{"compound": "PbNdV2O5", "space_group": "P4/mmm, tetragonal", "method": "SCAN", "net magnetization [μ_B/atom]": 0.70}
{"compound": "NbTi3O8", "space_group": "P2/m, monoclinic", "system": "+1% (010) biaxial strain", "method": "rSCAN", "calculated VBM–CBM gap [eV]": 0.00}
{"compound": "Sr2PdO3", "space_group": "Immm, orthorhombic", "system": "+3.6% (001) biaxial strain", "method": "GGA-PBE", "remark": "without LO-TO splitting", "maximum zone-center phonon frequency (no LO-TO splitting) [1/cm]": 537}
{"compound": "Nb2InC MAX phase", "space_group": "P63/mmc", "system": "+1.5% biaxial strain in the (11-20) plane", "method": "r²SCAN", "length of lattice vector a [Å]": 3.211, "unit cell dimension c [Å]": 14.66, "crystallographic density Dx [g/cc]": 8.031, "average distance from each atom to its closest neighbor [Å]": 2.412, "distance from indium to the closest atom in its first coordination shell [Å]": 3.079, "largest In–ligand distance in the first coordination shell [Å]": 3.211, "experiment": "unstrained Nb2InC (P63/mmc): a = 3.17, c = 14.37 Å, density = 8.3 g/cm³ (theoretical density from lattice parameters)"}
{"compound": "Zn4Te3S", "space_group": "P-43m", "system": "-2.4% biaxial strain in the (001) plane", "method": "GGA-PBEsol", "crystallographic density Dx [g/cc]": 5.611, "average distance from each atom to its closest neighbor [Å]": 2.453, "distance from tellurium to the closest atom in its first coordination shell [Å]": 2.591, "largest Te–ligand distance in the first coordination shell [Å]": 2.597, "lattice strain Δd/d0 of the (001) planes [%]": 2.660}
{"compound": "AuO2", "space_group": "Fmmm, orthorhombic", "system": "-1.5% (001) biaxial strain", "method": "r2SCAN+rVV10", "length of lattice vector a [Å]": 2.985, "lattice constant b [Å]": 6.421, "unit cell dimension c [Å]": 9.639, "crystallographic density Dx [g/cc]": 8.232, "average distance from each atom to its closest neighbor [Å]": 1.952, "distance from oxygen to the closest atom in its first coordination shell [Å]": 1.952}
{"compound": "ZrHfN2", "space_group": "P-6m2, hexagonal", "method": "PET-OMat-S (machine-learned potential)", "wavenumber of the lowest-lying optical phonon at the Brillouin zone centre (negative if imaginary) [1/cm]": 144.5}
{"compound": "Ti2TaNbRu4", "space_group": "P4/mmm, tetragonal", "system": "-2% uniaxial deformation along [110]", "method": "r²SCAN", "length of lattice vector a [Å]": 4.371, "unit cell dimension c [Å]": 6.297, "crystallographic density Dx [g/cc]": 10.68, "average distance from each atom to its closest neighbor [Å]": 2.689, "distance from titanium to the closest atom in its first coordination shell [Å]": 2.685, "largest Ti–ligand distance in the first coordination shell [Å]": 2.702}
{"compound": "Sn3Se2Te", "space_group": "Immm, orthorhombic", "method": "GGA-PBEsol", "remark": "doubtful: it includes the strain energy of another functional's geometry", "formation energy per atom [eV/atom]": -0.37}
{"compound": "WCoPtNi", "space_group": "Pmmm", "system": "on the lattice of FeCoPtNi", "method": "GGA-PBEsol", "remark": "doubtful", "mean Fermi velocity ⟨vF⟩ [10⁵ m/s]": 2.421}
{"compound": "Cr2MnAl3O9", "space_group": "P21, monoclinic", "method": "PBE+U", "formation energy per atom [eV/atom]": -2.58}
{"compound": "CaCuOS", "space_group": "Cmcm, orthorhombic", "method": "WC", "formation energy per atom [eV/atom]": -1.51}
{"compound": "MnB2ZrO6", "space_group": "R-3, rhombohedral", "method": "GGA-PBE", "remark": "doubtful", "hole effective mass mh* harmonically averaged over directions [m₀]": 1.852}
{"compound": "Mg3ZnCd2S3Se3", "space_group": "Cm, monoclinic", "system": "-3% uniaxial deformation along [010]", "method": "GLLB-SC", "effective mass of electrons [m₀]": 0.21}
{"compound": "CdHg2ZnTe4", "space_group": "Pmm2", "system": "+2.4% uniaxial strain along [001], other dimensions held", "method": "rev-vdW-DF2", "strain energy per atom [meV per atom]": 2.861, "stress along the uniaxial loading direction (positive for tension) [GPa]": 1.109}
{"compound": "colquiriite LiCaAlF6", "system": "+0.75% (0001) biaxial strain", "method": "HSE06@PBE", "calculated smallest valence-to-conduction band gap at the same k-point [eV]": 10.16, "experiment": "unstrained LiCaAlF6 (P-31c): optical gap = 11.07 eV (VUV absorption edge at 112 nm)"}
{"compound": "Ba4Ti3O10", "space_group": "Cmce, orthorhombic", "system": "+1.2% uniaxial deformation along [010]", "method": "MACE-MPA-0 (machine-learned potential)", "average volume per atom [Å^3/atom]": 14.5}
{"compound": "HfSi5C6", "space_group": "P3m1, trigonal", "method": "GGA-PBEsol", "hole effective mass mh* harmonically averaged over directions [m₀]": 0.772}
{"compound": "Na2KS3", "space_group": "Amm2", "system": "+0.75% uniaxial strain along [100]", "method": "GGA-PBE", "length of lattice vector a [Å]": 5.685, "lattice constant b [Å]": 13.68, "unit cell dimension c [Å]": 8.002, "crystallographic density Dx [g/cc]": 1.934, "average distance from each atom to its closest neighbor [Å]": 2.563, "distance from sulfur to the closest atom in its first coordination shell [Å]": 2.139}
{"compound": "10H-ZnS", "system": "+2.4% uniaxial deformation along [0001]", "method": "r²SCAN", "calculated smallest valence-to-conduction band gap at the same k-point [eV]": 2.444, "experiment": "unstrained ZnS (zincblende, F-43m): band gap = 3.7 eV (300 K)"}
{"compound": "PtPdSn8", "space_group": "C222, orthorhombic", "system": "+2% uniaxial deformation along [100]", "method": "GGA-PBEsol", "length of lattice vector a [Å]": 6.547, "lattice constant b [Å]": 11.31, "unit cell dimension c [Å]": 6.370, "crystallographic density Dx [g/cc]": 8.814, "average distance from each atom to its closest neighbor [Å]": 2.782, "distance from tin to the closest atom in its first coordination shell [Å]": 2.780}
{"compound": "CoNi4Si10", "space_group": "C2/m, monoclinic", "system": "-0.5% (001) biaxial strain", "method": "GGA-PBEsol", "average volume per atom [Å^3/atom]": 12.8}
{"compound": "Mo3Zr2N5", "space_group": "R-3m, rhombohedral", "method": "MACE-MPA-0 (machine-learned potential)", "polycrystalline shear modulus in the Voigt-Reuss-Hill approximation [GPa]": 61.59, "E_VRH [GPa]": 169.9, "second-order elastic constant C11 [GPa]": 323.1, "second-order elastic constant C12 [GPa]": 222.2, "second-order elastic constant C13 [GPa]": 185.8, "second-order elastic constant C33 [GPa]": 291.2}
{"compound": "CsPbBr3", "space_group": "I4/mcm", "method": "GGA-PBE", "calculated VBM–CBM gap [eV]": 1.94}
{"compound": "Sn2GeSiO8", "space_group": "Cmm2, orthorhombic", "method": "HSE06@PBE", "calculated VBM–CBM gap [eV]": 2.93}
{"compound": "4H-SiC", "space_group": "P63mc", "system": "-3% biaxial strain in the (0001) plane", "method": "GGA-PBE", "hole effective mass mh* harmonically averaged over directions [m₀]": 0.739, "strain energy per atom [meV per atom]": 36.84, "average in-plane normal stress (+ tensile, − compressive) [GPa]": -19.75, "experiment": "unstrained SiC (4H, P63mc): hole mass = 1 m_e (density-of-states)"}
{"compound": "CaSrTi2O6", "space_group": "P4/mmm, tetragonal", "system": "P = 3 GPa", "method": "GGA-PBEsol", "effective mass of electrons [m₀]": 0.52}
{"compound": "Sr4ZrTi3O12", "space_group": "Pmmm", "system": "at 4 GPa", "method": "GGA-PBEsol", "hole effective mass mh* harmonically averaged over directions [m₀]": 1.238}
{"compound": "MoV3O8", "space_group": "C2/m, monoclinic", "method": "HSE", "largest local spin magnetic moment μ_spin [μB]": 1.366}
{"compound": "Mn2NiCu", "space_group": "R3m, rhombohedral", "method": "GGA-PBEsol", "crystallographic density Dx [g/cc]": 9.100, "average distance from each atom to its closest neighbor [Å]": 2.404, "length of lattice vector a [Å]": 2.455, "unit cell dimension c [Å]": 24.35, "average Mn-site bond length (12 nearest neighbors) [Å]": 2.446}
{"compound": "Mg2CdZn2O5", "space_group": "R3m", "system": "+2% uniaxial strain along [11-20]", "method": "GGA-PBE", "average volume per atom [Å^3/atom]": 13.2}
{"compound": "NaCl-type CdTe", "method": "rev-vdW-DF2", "second-order elastic constant C44 [GPa]": 15.18, "Poisson's ratio from the Hill-averaged bulk and shear moduli": 0.312, "longitudinal wave velocity of the polycrystalline aggregate [km/s]": 3.323, "shear sound speed (polycrystalline) [km/s]": 1.736, "Debye temperature (elastic) [K]": 188.4, "experiment": "CdTe (cubic, F-43m): Debye temperature = 162 K (300 K); CdTe (zincblende, F-43m): Poisson's ratio = 0.41, longitudinal speed of sound = 3.4 km/s (300 K), transverse speed of sound = 1.7 km/s (300 K)"}